Within hybrid DFT (HSE06), orthorhombic Cs₂LiBi [#63] is found to have a theoretical E_gap of 1.11 eV.
Within DFT (r2SCAN), tetragonal Ca₁₂Pt₂Cd₃ [#139] is found to have a net magnetic moment μ of 0.00 Bohr magnetons per atom.
Within DFT (r2SCAN), tetragonal Ba₈NiSi [#129] is found to have an enthalpy of formation of -0.15 eV/atom.
Within the RPA on the volume (on PBEsol's orbitals), triclinic CsTlSn₂Te₆ [#1] is found to have a RPA equilibrium volume of 42.59 Å³ per atom.
Within hybrid DFT (HSE06), orthorhombic CsCuHfSe₃ [#63] is found to have a theoretical minimum direct energy gap of 1.14 eV. As measured, it has a band gap of 1.2 eV (powder, diffuse reflectance).
Within DFT (r2SCAN), monoclinic LaMnSiN₃ [#12] is found to have a ρ_calc of 5.05 g/cm³, an energy above the convex hull of competing phases of 224 meV per atom and an E_coh of 5.43 eV/atom.
Within DFT (r2SCAN), triclinic Na₅CoO₄F₂ [#2] is found to have a ρ_calc of 2.96 g/cm³, an energy above the convex hull of competing phases of 42 meV per atom and an E_coh of 3.82 eV/atom.
orthorhombic CsYMgTe₃ [#63] was studied in hybrid DFT (HSE06), where its theoretical E_gap equals 2.40 eV.